crystal	space group	experiment	functional	remark	average volume per atom [Å³/atom]
Be2Si2NAs3	C2	-	PET-OMat-S (machine-learned potential)	-	16
monoclinic CN4OZr6	C2	-	GGA-PBEsol	-	12
orthorhombic F6MgPb2	Fmmm	-	GGA-PBEsol	-	13
tetragonal BaSn3	I4/mmm	BaSn3 (P63/mmc): volume 30.93 Å³/atom (120 K, diffraction)	GGA-PBEsol	-	30
tetragonal AsB2P	P-4m2	-	DFT-LDA	-	12
tetragonal Si2Ti2W	P4/mbm	-	r²SCAN	-	15
tetragonal CaPbTe2	P4/mmm	-	MS0	-	34
monoclinic Al2NbO8Ta	P2	-	WC	-	10
monoclinic HfMg2O4	C2/m	-	MACE-MPA-0 (machine-learned potential)	-	13
Zr5FeZn4	P4/mmm	-	PET-OMat-S (machine-learned potential)	-	18
ilmenite NiTiO3	R-3	volume 10.11 Å³/atom (diffraction)	rigid-ion Morse (force field)	not the ground state	10
orthorhombic Br2Cl2CuRb2	Cmce	volume 30.52 Å³/atom (diffraction)	PET-OMat-S (machine-learned potential)	-	32